- GeSi₂C₂Sn(010) slab (Cm), t_film = 3.4 Å: DFT-PBEsol calculated band gap 1.30 eV
- orthorhombic SrZrO₃(100) slab (Pnma), t_film = 11.6 Å: optB88-vdW ionization potential 5.87 eV
- CuPt-type InGaAs₂(11-20) slab, t_film = 6.2 Å: DFT-HSE06 electron affinity 4.41 eV
- Zr-Ga compound ZrGa₂ (Cmmm): MACE-MPA-0 (machine-learned potential) average volume per atom 18.0 Å³ per atom; vs observed: volume = 17.69 Å³/atom (diffraction)
- Ti-Au compound TiAu₂ (I4/mmm), Nb substituting for Ti (Nb_Ti), substitution level 1/9: DFT-r2SCAN N(E) within ~0.4 eV of E_F 0.491 states/eV per atom, spin polarization near the Fermi level 40.84 %, total spin magnetic moment of the cell 5.059 Bohr magnetons, largest atomic spin magnetic moment 0.470 Bohr magnetons
- PdNi2Si6 (Fmmm): DFT-r2SCAN N(E) within ~0.4 eV of E_F 0.279 states/eV per atom
- magnesium zinc oxide (MgZnO₂) (R-3m), neutral missing Mg atom (v_Mg), supercell size: 64 atoms: PBEsol+D3(BJ) (remark: doubtful: the moment doesn't fit the electron count, so bands are partly filled on this k-mesh) calculated width of the largest electronic gap close to E_F 2.473 eV, calculated E_LUMO − E_HOMO 0.000 eV; vs observed: MgZnO2 (alloy, P63mc): band gap = 4.5 eV (film)
- MoReS2Te2 (Imm2), neutral Re interstitial, 24-atom cell, from the pure elements: DFT-PBE (remark: doubtful: it includes the strain energy of another functional's geometry) formation enthalpy 3.46 eV
- lanthanum yttrium tantalum oxide (LaYTa₂O₈) (P2): DFT-PBE length of lattice vector a 5.243 Å, unit cell dimension b 5.668 Å, unit-cell edge length c 5.427 Å
- orthorhombic NiSi(100) slab (Pnma), t_film = 10.3 Å: DFT-PBEsol electron work function 4.89 eV; vs observed: NiSi (Pnma): work function = 4.82 eV
- Mo₃SeS₅, atomically thin sheet: DFT-PBEsol (remark: doubtful) electron affinity 4.42 eV
- wulfenite (PbMoO₄): DFT-PBEsol average volume per atom 14.5 Å³ per atom; vs observed: volume = 14.88 Å³/atom (diffraction)
- cubic BaZrO3 (Pm-3m), Sr substituting for Ba, 1 in 8: RPBE (remark: doubtful: it includes the strain energy of another functional's geometry) substitutional energy 0.17 eV
- Ca₃SSe₂(11-20) slab (P-6m2), t_film = 4.1 Å: HSE06@PBE calculated band gap 3.51 eV
- Ga6P3Sb2As (C2): DFT-PBE VRH shear modulus G 39.74 GPa, E_VRH 97.86 GPa, highest zone-center phonon frequency of the computed cell 325.0 cm⁻¹, mixing energy relative to Ga₂PSb and Ga₂PAs in the P-4m2 structure 4.402 meV per atom, Poisson's ratio (Voigt–Reuss–Hill average) 0.231, empirically predicted hardness H_V 6.001 GPa
- Ru-Ir compound RuIr (P-6m2), (11-20) slab, t_film = 8.1 Å: DFT-PBE electron work function 4.79 eV